Simulation summary

Task: estimate the rVV10 result for In2B3N3As2 (space group R3m).
Answer: calculated electronic band gap 0.00 eV

Q: What does PBE+D3(BJ) give for Al2Se2ClBr (space group Pmm2)?
A: The harmonic mean of the directional hole effective masses is 0.466 mₑ, the Voigt–Reuss–Hill shear modulus is 23.98 GPa, the isotropic Young's modulus in the Voigt–Reuss–Hill (VRH) scheme is 56.80 GPa and the polycrystalline Poisson's ratio ν (Hill average) is 0.184.

Task: estimate the r²SCAN result for Zr2NbN3 (space group I4/mmm, #139) (+1.5% [001] uniaxial strain).
Answer: near-Fermi-level density of states (DOS, window half-width ≈ 0.2 eV) 0.388 states/eV per atom

Q: What does r²SCAN give for Ce2S2Te (space group P-3m1)?
A: The largest local magnetic moment (spin contribution) is 0.965 Bohr magnetons.

Q: What does B3LYP give for ordered AgInSe0.5Te1.5 (space group C2, #5) ((001) biaxial strain, ε = +1.2%)?
A: The calculated minimum direct band gap is 1.252 eV.

Task: estimate the optB88-vdW result for Mn2SbPSe6 (space group R3, #146) ((0001) biaxial strain, ε = +2.4%).
Answer: near-Fermi-level density of states (DOS, window half-width ≈ 0.2 eV) 0.358 states/eV per atom, spin polarization near the Fermi level 99.87 % and largest local magnetic moment (spin contribution) 4.026 Bohr magnetons

Q: What does r²SCAN give for ordered Na0.5Li0.5Sn2As2 (space group P2/m, #10)?
A: The near-Fermi-level density of states (DOS, window half-width ≈ 0.2 eV) is 0.271 states/eV per atom.

Task: estimate the AM05 result for W2Al (space group P42/mnm).
Answer: near-Fermi-level density of states (DOS, window half-width ≈ 0.4 eV) 0.531 states/eV per atom

Q: What does MACE-MPA-0+D3(BJ) (machine-learned potential) give for Mg2SnSiO6 (space group R3) (+0.75% biaxial strain in the (10-10) plane)?
A: The V/N is 10.2 Å3/atom.

Q: What does GGA-PBEsol give for Hf2TaNbC4 (space group P2/m)?
A: The V/N is 11.5 Å3/atom.

Task: estimate the MACE-MPA-0+D3(BJ) (machine-learned potential) result for GaB3N2P2 (space group Pmm2, #25).
Answer: min. optical phonon freq. at Γ (imag. as negative) -135.6 1/cm

Task: estimate the PBE+D3(BJ) result for LuS (space group P63/mmc).
Answer: near-Fermi-level density of states (DOS, window half-width ≈ 0.2 eV) 0.579 states/eV per atom, mean Fermi velocity ⟨v_F⟩ 4.648 10⁵ m/s and energy difference ΔE vs. the rock salt (B1) structure 102.5 meV per atom

Task: estimate the vdW-DF-cx result for CdSnO2 (space group P2_1/m, #11).
Answer: V/N 17.3 Å3/atom

Q: What does GGA-PBE give for Ga2AlNAs2 (space group I-4m2, #119)?
A: The V/N is 19.1 Å3/atom.

Task: estimate the SCAN result for MnSnNP (space group P3m1, #156) (+1% [1-100] uniaxial strain).
Answer: net spin moment 0.70 μB per atom

Q: What does PW91 give for KHfPBr2 (space group P-6m2, #187)?
A: The harmonic mean of the directional hole effective masses is 1.217 mₑ, the Voigt–Reuss–Hill shear modulus is 8.76 GPa, the isotropic Young's modulus in the Voigt–Reuss–Hill (VRH) scheme is 24.50 GPa, the C11 is 57.82 GPa and the C12 is 54.55 GPa.

Q: What does GGA-PBE give for ordered Ba0.5Sr0.5ZrO3 (space group P4/mmm, #123)?
A: The unit-cell parameter a is 4.194 Å, the cell length c is 8.388 Å, the crystallographic density D_x is 5.664 g/cm³ and the average nearest-neighbor distance ⟨d_NN⟩ is 2.261 Å.

Task: estimate the GGA-PBEsol result for LaAgTa2O7 (space group I-4m2, #119) ([110] axis strained by -3%, remaining dimensions unchanged).
Answer: electron effective mass m* 0.50 mₑ

Q: What does r²SCAN give for Au2HgSiTe4 (space group I-42m, #121)?
A: The compression modulus is 52 GPa.

Task: estimate the GGA-PBE result for Ca4ZnO5 (space group I4/mmm, #139) (+0.8% [001] uniaxial strain).
Answer: energy relative to the unstrained structure 0.392 meV per atom and uniaxial stress σ (positive in tension) 1.316 GPa

Task: estimate the HSE result for gallium(II) selenide (space group P6_3/mmc, #194) (lattice parameters set to GaTe values).
Answer: calculated electronic band gap 0.64 eV
In experiments on unstrained GaSe (P-6m2), the band gap is 2.0 eV (300 K).

Task: estimate the SevenNet-0 (machine-learned potential) result for Mn2FePd3 (space group Cmmm, #65) (remark: doubtful: it relaxed to a cell whose proportions differ from the given one's by over 8%).
Answer: V/N 13.2 Å3/atom

Task: estimate the PET-OMat-S (machine-learned potential) result for SnPbGe3SiN8 (space group Pm, #6).
Answer: V/N 13.7 Å3/atom

Task: estimate the MACE-MPA-0 (machine-learned potential) result for ilmenite TiFeO3 (space group R-3) (-2.4% biaxial strain in the (0001) plane).
Answer: energy relative to the unstrained structure 11.52 meV per atom and mean in-plane normal stress in the tension-positive convention -6.916 GPa

Q: What does PET-OMat-S (machine-learned potential) give for TiVO4 (space group I-4m2) (+2.4% biaxial strain in the (110) plane)?
A: The energy relative to the unstrained structure is 8.170 meV per atom and the mean in-plane normal stress in the tension-positive convention is 4.511 GPa.

Task: estimate the GGA-PBEsol result for aluminium tantalate (space group Cmc2_1, #36).
Answer: crystallographic density D_x 6.342 g/cm³, average nearest-neighbor distance ⟨d_NN⟩ 1.841 Å, unit-cell parameter a 3.625 Å, b-axis length 15.95 Å, cell length c 4.927 Å and mean Al-site bond distance (CN = 7) 2.216 Å
In experiments on AlTaO4 (alumotantite, Pbcn), the density is 7.47 g/cm³.

Task: estimate the GGA-PBEsol result for SrBaRu2O6 (space group P4/mmm) (-0.5% biaxial strain in the (001) plane).
Answer: perpendicular strain ε_⊥ along the (001) normal 0.319 %

Task: estimate the LAK result for Pd2CuBi (space group P-6m2).
Answer: V/N 21.2 Å3/atom

Q: What does r2SCANh give for GeBiSbTe4 (space group R-3m) (at 2 GPa)?
A: The calculated minimum direct band gap is 0.597 eV.
When GeBiSbTe4 (trigonal, R-3m) at ambient pressure is measured, the band gap is 0.2 eV.

Q: What does rev-vdW-DF2 give for 1T-cobalt ditelluride?
A: The crystallographic density D_x is 7.780 g/cm³, the average nearest-neighbor distance ⟨d_NN⟩ is 2.546 Å, the unit-cell parameter a is 3.760 Å, the cell length c is 5.477 Å and the mean Co-site bond distance (CN = 6) is 2.546 Å.
Experimentally, it has a = 3.792, c = 5.414 Å (CdI2 type, high-temperature form). Experimentally, CoTe2 (marcasite, Pnnm) has a density of 8 g/cm³ (from X-ray cell).

Task: estimate the GGA-PBE result for β-tin germanium (space group I4_1/amd, #141).
Answer: near-Fermi-level density of states (DOS, window half-width ≈ 0.2 eV) 0.410 states/eV per atom and mean Fermi velocity ⟨v_F⟩ 13.15 10⁵ m/s

Q: What does HSE give for cesium lead triiodide (space group Pm-3m, #221) (lattice parameters set to CsPbBr3 values)?
A: The calculated minimum direct band gap is 1.127 eV.